Simulation summary

HSE06 predicts that tetragonal ordered Sr0.5Ca0.5TiO3 (I-42m) has a computed direct band gap of 3.822 eV.

HSE06 predicts that orthorhombic ordered Hf0.25Ti0.75O2 (C222) (biaxial ε_∥ = -1%, (001) plane) has a computed direct band gap of 3.729 eV.

HSE06 gives tetragonal BaAl2TiO6 (barium aluminum titanium oxide) (P4/mmm) (in the BaAl2HfO6 lattice) a computed direct band gap of 1.706 eV.

rVV10 gives 2H-WS2 (P63/mmc) a computed direct band gap of 1.698 eV. When WS2 (P63/mmc) is measured, the smallest direct gap is 2.0 eV (300 K, A exciton transition energy, exciton binding not added).

r2SCAN gives orthorhombic Sc5InN6 (scandium indium nitride) (Cmmm) (biaxial ε_∥ = -1%, (100) plane) a computed direct band gap of 0.876 eV.

PBE0@PBE predicts that trigonal InGa5N6 (indium gallium nitride) (P3m1) has a computed direct band gap of 2.613 eV.

GW (G₀W₀@PBE) predicts that tetragonal ordered ZnSe0.5S0.5 (P-4m2) (biaxial ε_∥ = +1%, (001) plane) has a computed direct band gap of 2.631 eV.

PBEsol0 predicts that Cd2AsI (P3m1) has a computed direct band gap of 0.982 eV.

PBE0@PBE predicts that an isolated sheet of ordered CdS0.5Se0.5 has a computed direct band gap of 3.355 eV.

GW (G₀W₀@PBE) predicts that WO3 (Pm-3m) has a computed direct band gap of 2.056 eV. In experiments on WO3 (P21/c), the smallest direct gap is 3.5 eV (direct optical gap, photoelectrochemical).

HSE06@PBE gives trigonal ordered MoSSe0.5Te0.5 (P3m1) a computed direct band gap of 1.871 eV.

GW (G₀W₀@PBE) predicts that antifluorite Li2Se (Fm-3m) (+1.5% biaxial strain in the (110) plane, other dimensions held) has a computed direct band gap of 4.791 eV.

LDA gives cubic BaZrO3 (P = 5 GPa) a computed direct band gap of 3.344 eV. Experiment gives BaZrO3 (cubic perovskite, Pm-3m) at ambient pressure a smallest direct gap of 5.3 eV (Gamma-Gamma).

HSE06@PBE gives InAl3P2As2 (Pmm2) (+1.6% uniaxial strain along [100], other dimensions held) a computed direct band gap of 2.097 eV.

HSE06 gives orthorhombic BaTiO3 (barium titanium oxide) (Amm2) a computed direct band gap of 4.329 eV. In the lab, BaTiO3 (tetragonal, P4mm) shows a smallest direct gap of 3.05 eV (single crystal, 298 K, from k^2 extrapolation, optical absorption edge).

HSE06@PBE predicts that monoclinic YGaAl2N4 (yttrium gallium aluminum nitride) (C2/m) (uniaxial [100] strain of -0.5%) has a computed direct band gap of 3.215 eV.

LDA predicts that tetragonal KBiHf2O6 (potassium bismuth hafnium oxide) (I-42m) has a computed direct band gap of 2.397 eV.

HSEsol predicts that rhombohedral Cu4SnP10 (copper tin phosphide) (R3m) has a computed direct band gap of 1.415 eV.

HSE06@PBE gives rhombohedral Cs4PbCl6 (cesium lead chloride) (R-3c) a computed direct band gap of 5.288 eV. When it is measured, the optical gap is 4.17 eV (polycrystal, optical absorption).

r2SCAN gives rhombohedral NaSbSe2 (R-3m) (in the NaAsSe2 lattice) a computed direct band gap of 1.217 eV. In the lab, unstrained NaSbSe2 (Fm-3m) shows a band gap of 1.3 eV (298 K, approximate).

PBEsol gives rhombohedral ordered Sn0.5Ge0.5Te (R-3m) a computed direct band gap of 0.239 eV.

PBEsol+SOC predicts that Al3PAs2 (Imm2) (+1% uniaxial strain along [010]) has a computed direct band gap of 1.426 eV.

r2SCAN predicts that tetragonal ordered Cd0.25Zn0.75O (P-4m2) has a computed direct band gap of 0.640 eV. In experiments on Cd0.25Zn0.75O (alloy, P63mc), the band gap is 2.46 eV (film, near-band-edge luminescence).

optB88-vdW gives Mg4ZrN4 (P-43m) (+1.5% biaxial strain in the (001) plane, other dimensions held) a computed direct band gap of 2.522 eV.